First-principles data

crystal	symmetry	system	method	remark	result	experiment
Co4W2NbZrTa4	Amm2	+1.5% biaxial strain parallel to (001), zero out-of-plane strain	r2SCAN+SOC	-	near-Fermi-level density of states (DOS, window half-width ≈ 0.4 eV) 0.896 states/eV per atom; energy relative to the unstrained structure 10.38 meV/atom; mean in-plane stress (negative in compression) 6.882 GPa	-
GaCdSbS	R3m	-	PET-OMAD-S (machine-learned potential)	without LO-TO splitting	maximum zone-center phonon frequency (no LO-TO splitting) 298 cm-1	-
AlInTa2	I-4m2	lattice parameters set to Zr2InAl values	mBEEF	-	near-Fermi-level density of states (DOS, window half-width ≈ 0.2 eV) 0.808 states/eV per atom; mean magnitude of the group velocity on the Fermi surface 3.664 10⁵ m/s	-
Mg3LiGe8	R-3m	-	MACE-MPA-0 (machine-learned potential)	without LO-TO splitting	maximum zone-center phonon frequency (no LO-TO splitting) 270 cm-1	-
NbZrHfTe6	P3m1	(0001) biaxial strain, ε = -1.6%	r2SCAN+SOC	-	near-Fermi-level density of states (DOS, window half-width ≈ 0.2 eV) 0.445 states/eV per atom	-
B5N3PAs	Imm2	shear strain of +1.5% between the [001] and [100] directions	PET-OMAD-S (machine-learned potential)	-	minimum optical phonon frequency ω_min at the Γ point (imaginary modes negative) 154.2 cm-1	-
AlIn3P4	R3m	shear strain of +2.25% between the [11-20] and [0001] directions	DD-PBE0	-	calculated min. direct gap 1.711 eV	AlIn3P4 (alloy, P63mc): band gap = 2.05 eV (nanostructure, 300 K, cathodoluminescence)
In2Zr2Sc4ON	I4/mmm	-	DFT-LDA	-	E_f -1.5 eV per atom	-
HgLiBr3	C2/m	+1% biaxial strain parallel to (001), zero out-of-plane strain	PBEsol+D3(BJ)	-	calculated min. direct gap 1.824 eV	-
PbSr2SiCl2	C2/c	-	r²SCAN	-	average distance from Sr to its 6 nearest neighbors 3.077 Å; average distance from Pb to its 6 nearest neighbors 3.414 Å	-
InScSe2	P6_3/mmc	-	B1WC	-	volume 24 Å3/atom	-
Ti4VIr3	I4/mmm	-	OFR2	-	calculated band-gap energy 0.0 eV	-
BiAcRb2S4	P2/m	-	LDA+SOC	doubtful: it includes the strain energy of another functional's geometry	E_f -1.4 eV per atom	-
potassium thiogallate	C2/c	-	PET-OMAD-S (machine-learned potential)	-	E_f -1.0 eV per atom	-
Hf6N2O	P-31m	at 2.5 GPa	r²SCAN	-	volume 15 Å3/atom	-
RhCsKRbH6	P3m1	-	DFT-LDA	doubtful: it includes the strain energy of another functional's geometry	E_f -0.4 eV per atom	-
K2CdGeO4	I-4	-	SevenNet-l3i5 (machine-learned potential)	without LO-TO splitting	maximum zone-center phonon frequency (no LO-TO splitting) 693 cm-1	-
Zn3CdSeTe3	Amm2	-	GGA-PBEsol	-	calculated band-gap energy 0.2 eV	-
In2Te	R-3m	under 8 GPa	HISS+SOC	-	calculated band-gap energy 0.0 eV	-
CaSr2SbBr2Cl	P4/mmm	-	PBEsol+D3	-	E_f -2.0 eV per atom	-
Ni3N	P6322	-1.2% biaxial strain in the (10-10) plane	PET-OMAD-S (machine-learned potential)	-	volume 9 Å3/atom	-
Zn4HgCdS6	P3m1	-	GGA-PBEsol	-	hole eff. mass (directional harmonic avg.) 0.456 mₑ; GH 25.70 GPa; Hill-averaged Young's modulus 68.70 GPa; stiffness matrix element C11 101.7 GPa; stiffness matrix element C12 52.48 GPa	-
Nb2Pb3O8	R-3m	lattice parameters set to Ba3Nb2O8 values	r²SCAN	-	calculated band-gap energy 3.6 eV	unstrained Nb2Pb3O8 (phase not stated): band gap = 2.72 eV
SrMgZn2	R-3m	-	r²SCAN	-	basal-plane ρλ 11.29 10⁻¹⁶ Ω m²; ρλ product along [001] 23.34 10⁻¹⁶ Ω m²	-